Computed values

- Ag2Cu5 [I4/mmm], started as I4/mmm: r2SCAN+D4 V/N 13.0 Å3/atom
- orthorhombic CoIr<sub>2</sub>Ni<sub>3</sub>Pd<sub>2</sub>Si<sub>4</sub> [Fmm2]: HSE06 V/N 12.2 Å3/atom
- tetragonal Fe<sub>5</sub>GaIn<sub>2</sub> [P4/mmm], under 10 GPa: PBEsol V/N 12.7 Å3/atom
- orthorhombic Ba<sub>2</sub>HfOS<sub>3</sub> [Immm]: WC V/N 23.7 Å3/atom
- trigonal Al<sub>3</sub>NiPt [P3m1]: PET-OMat-S (machine-learned potential) V/N 15.1 Å3/atom
- Ti4NiGaN2 [P-6m2]: r2SCAN V/N 12.4 Å3/atom
- rhombohedral ordered In<sub>0.625</sub>Ga<sub>0.375</sub>Sb<sub>0.5</sub>As<sub>0.5</sub> [R3m]: r2SCAN V/N 29.6 Å3/atom
- rhombohedral AgO<sub>2</sub>Tl [R-3m], (11-20) biaxial strain, ε = +2.4%: LDA V/N 16.2 Å3/atom
- rhombohedral B<sub>2</sub>O<sub>6</sub>PbSr [R-3]: PBEsol V/N 12.6 Å3/atom
- orthorhombic Hf<sub>2</sub>N<sub>4</sub>VZr [Pmmm]: PET-OMat-S (machine-learned potential) V/N 11.2 Å3/atom
- Li2Si3O7 [Pbcm], +0.8% uniaxial strain along [100]: PBEsol V/N 12.1 Å3/atom; vs measured: unstrained Li2Si3O7 (Pbcm): volume 11.95 Å³/atom (298 K, diffraction)
- orthorhombic SnTe<sub>4</sub>Zr [Cmc2<sub>1</sub>], under 1.5 GPa: r2SCAN+rVV10 V/N 30.5 Å3/atom
- CaAuGa6 [P4/mmm], -3% biaxial strain in the (001) plane: MACE-MPA-0 (machine-learned potential) V/N 20.1 Å3/atom
- cubic CdO [Fm-3m], +0.75% axial strain in the [001] direction: LDA V/N 12.6 Å3/atom; vs measured: unstrained CdO (Fm-3m): volume 12.95 Å³/atom (diffraction)
- LuAsO4 [P21/c]: PBEsol V/N 10.8 Å3/atom; vs measured: LuAsO4 (I41/amd): volume 12.53 Å³/atom (diffraction)
- orthorhombic CH<sub>4</sub>N<sub>2</sub>S [P2<sub>1</sub>2<sub>1</sub>2], under 0.5 GPa: HSE06+D3 V/N 10.4 Å3/atom